BeCu2PbSe4 in Ama2 / r²SCAN / cell parameter a 7.945 Å / lattice constant b 7.975 Å / c 11.38 Å / mass per unit volume 6.071 g cm⁻³ / mean NN distance 2.363 Å / distance from selenium to the closest atom in its first coordination shell 2.267 Å
TaNb<sub>2</sub>SiC<sub>4</sub> in P3m1, No. 156, P3m1 configuration, 20% heteroatomic pairs / SevenNet-l3i5 (machine-learned potential) / total energy with respect to the P3m1 configuration with 40% unlike-atom pairs -14.59 meV per atom
CdAl2O4 in Imma, on the lattice of CdFe2O4 / GGA-PBEsol / B<sub>0</sub> 138 GPa
BaPb<sub>3</sub> in Pm-3m, No. 221 / mBEEF (remark: doubtful) / density of states within about 0.2 eV of the Fermi energy 0.383 states/eV per atom / mean carrier speed at the Fermi energy 4.455 10⁵ m/s
WTaSSe<sub>3</sub> in C2/m, No. 12 / HSE06+D3(BJ) / calculated VBM–CBM gap 0.00 eV
coesite (SiO2) in C2/c, +2% biaxial strain in the (100) plane, other dimensions held / r²SCAN / calculated VBM–CBM gap 6.27 eV; vs measured: SiO2 (P3221): optical gap = 8.5 eV (the onset of absorption, not the exciton's peak, at 80 K, by optical absorption, on a single crystal)
Cu3InS6 in Cmmm / MACE-MPA-0 (machine-learned potential) (remark: doubtful: it relaxed to a cell whose proportions differ from the given one's by over 8%; without LO-TO splitting) / highest optical phonon frequency at Γ 402 cm-1
Cd<sub>3</sub>Hg<sub>2</sub>ZnSe<sub>6</sub> in P3m1, No. 156, at the lattice parameters of Cd<sub>3</sub>Hg<sub>2</sub>ZnS<sub>6</sub> / HSEsol / calculated VBM–CBM gap 0.88 eV
GeF<sub>4</sub> in C2/c, No. 15 / DFT-LDA / effective mass of electrons 0.64 m₀
Ag<sub>3</sub>TeO<sub>3</sub>F<sub>3</sub> in R3, No. 146 / r²SCAN / calculated smallest direct gap 0.502 eV
Au2CuIn4 in R-3m / r2SCAN+rVV10 / volume 21.5 Å3/atom
V<sub>10</sub>NbW in P2/m, No. 10 / HSEsol (remark: doubtful: it includes the strain energy of another functional's geometry) / energy relative to the C2/m ordering -3.261 meV per atom
TiSn3S8 in R-3m / MACE-MPA-0 (machine-learned potential) / second-order elastic constant C<sub>44</sub> 22.89 GPa / Poisson's ratio (Voigt–Reuss–Hill average) 0.267 / polycrystalline P-wave velocity 4.580 km/s / transverse acoustic velocity v<sub>T</sub> in polycrystalline form 2.583 km/s / Debye temperature derived from elastic moduli 301.1 K
C<sub>8</sub>H<sub>7</sub>BrO<sub>2</sub> in P-1, No. 2 / r2SCAN+D3(BJ) (remark: doubtful) / direction-averaged hole mass m<sub>h</sub> (harmonic mean) 3.416 m₀
Cd<sub>2</sub>GeSiN<sub>4</sub> in I-42m, No. 121 / PET-OMat-S (machine-learned potential) / B<sub>0</sub> 153 GPa
CaTiSeO6 in P312, on the lattice of CaGeSeO6 / DD-PBE0 / calculated VBM–CBM gap 4.56 eV
C7H9N in Fdd2, at 1 GPa / PET-OMat-S+D3(BJ) (machine-learned potential) / volume 8.4 Å3/atom; vs measured: C7H9N (Fdd2) at ambient pressure: volume = 9.48 Å³/atom (120 K, diffraction)
Ca<sub>2</sub>ZnGe in Fm-3m, No. 225, at the lattice parameters of Ca<sub>2</sub>ZnSn / GGA-PBEsol / Hill-averaged shear modulus G<sub>H</sub> 25.80 GPa / E<sub>VRH</sub> 59.08 GPa / second-order elastic constant C<sub>11</sub> 60.97 GPa / second-order elastic constant C<sub>12</sub> 11.11 GPa / second-order elastic constant C<sub>44</sub> 26.40 GPa / Poisson's ratio (Voigt–Reuss–Hill average) 0.145
BeHg<sub>2</sub>ZnTe<sub>4</sub> in R3m, No. 160 / MACE-MPA-0 (machine-learned potential) (remark: without LO-TO splitting) / highest optical phonon frequency at Γ 442 cm-1
Ta<sub>3</sub>MoCo<sub>2</sub>Cu<sub>2</sub> in P4mm, No. 99 / SevenNet-l3i5 (machine-learned potential) / B<sub>0</sub> 194 GPa
MoMnIrGe in F-43m, +2% uniaxial strain along [001] / GGA-PBEsol (remark: doubtful) / net spin moment 0.53 Bohr magnetons per atom
MgZr<sub>4</sub>N<sub>5</sub> in Immm, No. 71 / r²SCAN / cell parameter a 3.228 Å / lattice constant b 4.534 Å / c 16.09 Å / mass per unit volume 6.476 g cm⁻³ / mean NN distance 2.264 Å / distance from magnesium to the closest atom in its first coordination shell 2.267 Å
Hf2Zr2C3O in R-3m / MACE-MPA-0 (machine-learned potential) / B<sub>0</sub> 259 GPa
Ca<sub>2</sub>LaBiO<sub>6</sub> in C2/m, No. 12 / r2SCANh / calculated smallest direct gap 3.080 eV